DFT results

DFT-r2SCAN predicts that ZnPt (P-6m2) has a ρ(300 K) of 6 μΩ cm.
DFT-PBEsol gives rock-salt NiH a ρ(300 K) of 4 μΩ cm.
As measured, Pt2Si (I4/mmm) has a resistivity of 35.2 μΩ cm (film, 295 K, four-point probe). DFT-r2SCAN gives tetragonal Pt2Si a ρ(300 K) of 4 μΩ cm.
Experiment gives unstrained Mg (HCP, P63/mmc) a resistivity of 4.5 μΩ cm (298 K). DFT-PBEsol predicts that hcp Mg (P63/mmc) (+4.5% biaxial strain parallel to (10-10), zero out-of-plane strain) has a ρ(300 K) of 5 μΩ cm.
Experimentally, unstrained HfN (cubic, Fm-3m) has a resistivity of 33 μΩ cm (298 K). DFT-PBEsol gives hafnium nitride (HfN) (Fm-3m) (at the lattice parameters of HfC) (remark: doubtful) a ρ(300 K) of 16 μΩ cm.
DFT-PBEsol predicts that ZrTaN2 (P-6m2) has a ρ(300 K) of 21 μΩ cm.
DFT-r2SCAN predicts that tantalum titanium carbide (TaTiC2) (P4/mmm) (superlattice period 1 + 1) has a ρ(300 K) of 15 μΩ cm.
DFT-PBEsol gives the Mo-W compound MoW2 (P-3m1) a ρ(300 K) of 5 μΩ cm.